Formula; Space group; System; Theory; Remark; Result; experiment
C20H20F6O4PS12; P-1; external pressure of 0.5 GPa; HSE06+D3(BJ); -; volume 11 Å³ per atom; C20H20F6O4PS12 (P-1) at ambient pressure: volume = 12.20 Å³/atom (293 K, diffraction)
Sr-Pt-Sn compound SrPtSn; P213; -; LDA; -; density of states within about 0.4 eV of the Fermi level 0.407 states/eV per atom; -
Ba2CoOsO6 (barium cobalt osmium oxide); I4/mmm; -; HSE06; not the ground state; magnetic moment 0.6 μB per atom; -
Mn-Nb-Fe compound Mn3NbFe2; P4/mmm; -; LDA; doubtful: it relaxed to a cell whose proportions differ from the given one's by over 8%; "density of states within about 0.2 eV of the Fermi level 1.429 states/eV per atom; spin polarisation near the Fermi level 36.37 %; largest spin moment on one atom 1.738 μB"; -
KHSeO3 (potassium hydrogen selenite); P-1; -; PBEsol; -; formation energy -1.3 eV per atom; KHSeO3 (phase not stated): formation enthalpy = -773.49 kJ/mol, or -1.3361 eV/atom (polycrystal, 298.15 K, solution calorimetry)
FeSi2 (iron disilicide); Fm-3m; +1% biaxial strain parallel to (111); r2SCAN; -; volume 13 Å³ per atom; unstrained FeSi2 (P4/mmm): volume = 12.47 Å³/atom (diffraction)
CIF3 (trifluoroiodomethane); Cmc21; +0.75% biaxial strain parallel to (010); SevenNet-0+D3(BJ) (machine-learned potential); -; volume 20 Å³ per atom; -
Ag-Pd-Sn compound Ag3Pd2Sn; C2; external pressure of 7.5 GPa; r2SCAN; -; density of states within about 0.2 eV of the Fermi level 0.308 states/eV per atom; -